First-principles data

compound & symmetry & case & method & remark & V/N [Å3/atom] & measured \\
\hline
GaAs & - & biaxially strained by -3% in the (001) plane & MACE-MPA-0 (machine-learned potential) & - & 23.0 & unstrained GaAs (F-43m): volume = 22.59 Å³/atom (diffraction) \\
MgSnO3 & #155 & - & PET-OMat-S (machine-learned potential) & - & 11.7 & - \\
2H-PbI2 & #164 & biaxially strained by -0.75% in the (0001) plane & PET-OMat-S+D3(BJ) (machine-learned potential) & - & 41.5 & unstrained PbI2 (P-3m1): volume = 41.79 Å³/atom (diffraction) \\
dhcp Co & #194 & - & LDA & - & 10.0 & Co (Fm-3m): volume = 11.17 Å³/atom (diffraction) \\
Pb2ScNbO6 & Pmm2 & - & SevenNet-0 (machine-learned potential) & - & 14.7 & - \\
SrBi2O6 & #162 & uniaxial strain ε = +1.5% along [0001] & MACE-MPA-0 (machine-learned potential) & - & 17.0 & unstrained SrBi2O6 (P-31m): volume = 15.77 Å³/atom (diffraction) \\
NbP & #109 & uniaxial strain ε = -1% along [110] & WC & - & 15.6 & - \\
WMo2ReS8 & P-6m2 & +1.2% biaxial strain in the (0001) plane & GFN1-xTB (tight binding) & doubtful: it relaxed to a cell whose proportions differ from the given one's by over 8% & 17.8 & - \\